First-principles data

Formula; Symmetry; System; measured; Functional; Remark; Work function [eV]
Sc2GaSn3; -; film, in (001) orientation,, about 8 Å thick (on the ordered crystal's own axes); -; PBEsol; -; 4.3
UNi2P2; I4/mmm, #139; (100) surface, 7.4 Å film; -; HSE06; -; 3.7
AgAl; P4/mmm; (100) surface, 12.8 Å film; -; r²SCAN+SOC; -; 4.1
BaLaBi; I4/mmm; (100) surface, 9.9 Å film; -; MS-PBEl; -; 2.2
Sc4PdCu2Ga; R-3m; (10-10) surface, 6.6 Å film; -; PBEsol; -; 3.4
GeSi6C; R3m, #160; (11-20) surface, 9.2 Å film; -; MS-PBEl; -; 4.9
iridium monosilicide (IrSi); P21/c, #14; (100) surface, 12.6 Å film; IrSi (Pnma): work function = 5.08 eV (photoemission in UHV); optPBE-vdW; -; 5.2
MgLaPd2Al; P4/nmm, #129; (100) surface, 6.4 Å film; -; r²SCAN; -; 3.6
TaSnSe4; C2/m, #12; freestanding sheet, 2 layers; -; LDA; doubtful; 5.6
Sc2Pt5Zn; Pbam; (100) surface, 5.6 Å film; -; HSEsol; -; 3.9
Ba2CaAu; R3m, #160; (11-20) surface, 6.7 Å film; -; HISS; -; 2.5
ordered Hf1.5Zr0.5Rh; P4/mmm, #123; (110) surface, 9.2 Å film; -; LDA; -; 4.1
SrZnGa2Sn; Imm2, #44; (100) surface, 8.9 Å film; -; PBEsol; -; 3.9
NbIr2; I41/amd, #141; (001) surface, 12.0 Å film; -; v2-sregTM; -; 5.0
In2Sn5; Immm, #71; (100) surface, 5.0 Å film; -; r²SCAN; -; 4.1
SrMgSn; Pnma, #62; (100) surface, 8.1 Å film; -; LDA; -; 4.1
VRu3Si2; P4/mmm; (110) surface, 4.1 Å film; -; r²SCAN; -; 4.9
La2RuSi; R3m; (11-20) surface, 6.3 Å film; -; optB88-vdW; -; 3.2
YAuCuSi2; I-4m2, #119; (100) surface, 6.1 Å film; -; HSE06; -; 4.3
MgHfBi; -; film, in (100) orientation,, about 11 Å thick ({110} on the underlying tetragonal axes), with Al for the outermost Mg; -; optPBE-vdW; -; 4.3
SrIr2Ge2; I4/mmm, #139; (100) surface, 4.2 Å film; -; r²SCAN; -; 4.2
HfFe6Sn6; P6/mmm; (10-11) surface, 12.2 Å film; -; r²SCAN; not the ground state; 4.4
Y3CuAl3Ge2; P-62m; (10-10) surface, 12.0 Å film; -; r²SCAN; -; 3.0
Pt3Ag2; R-3m; (0001) surface, 11.7 Å film; -; HSE06; doubtful; 6.0